Task: estimate the PBEsol+D3(BJ) result for BiSbS2I2 (Pmc2_1).
Answer: atomic volume 27.1 A^3/atom

Q: What does SevenNet-0 (machine-learned potential) give for ordered Hf0.25Zr0.75O2 (P-42m)?
A: The atomic volume is 11.6 A^3/atom.

Q: What does EAM (force field) give for CoNi2Al3 (P-3m1)?
A: The atomic volume is 11.5 A^3/atom.

Task: estimate the LDA result for CuAg3O2 (R-3m).
Answer: atomic volume 15.4 A^3/atom

Q: What does MACE-MPA-0 (machine-learned potential) give for Rb2TeCl6 (Fm-3m)?
A: The atomic volume is 33.2 A^3/atom.
Experiment gives it a volume of 29.66 Å³/atom (diffraction).

Q: What does PET-OMAD-S (machine-learned potential) give for CaCl2 (Fm-3m)?
A: The atomic volume is 24.2 A^3/atom.
As measured, CaCl2 (Pnnm) has a volume of 28.09 Å³/atom (diffraction).

Q: What does PBEsol+D3(BJ) give for rock-salt ZnO (Fm-3m)?
A: The atomic volume is 9.6 A^3/atom.
In the lab, ZnO (P63mc) shows a volume of 11.90 Å³/atom (293 K, diffraction).

Task: estimate the PBEsol result for Mg5ZnS6 (P31m).
Answer: atomic volume 22.0 A^3/atom

Task: estimate the PBE result for CuZnH3 (Pm-3m).
Answer: atomic volume 8.8 A^3/atom

Task: estimate the r²SCAN result for ordered Mg0.75Cd0.25O (Pm-3m).
Answer: atomic volume 10.6 A^3/atom

Q: What does PBE+D3(BJ) give for HfZrO3Te (Pmm2)?
A: The atomic volume is 17.6 A^3/atom.

Task: estimate the LDA result for Si2GeN4 (P2_1/m).
Answer: atomic volume 10.9 A^3/atom

Q: What does PBE give for PtPdCo2Si2Ge2 (Pm)?
A: The atomic volume is 14.2 A^3/atom.

Q: What does PW91 give for Pt2HgTe3 (P-3m1)?
A: The atomic volume is 25.8 A^3/atom.

Task: estimate the rSCAN result for CoTc (P4/mmm).
Answer: atomic volume 12.0 A^3/atom

Task: estimate the SevenNet-0+D3(BJ) (machine-learned potential) result for PAsO4 (Pnma).
Answer: atomic volume 13.0 A^3/atom
In the lab, it shows a volume of 12.71 Å³/atom (diffraction).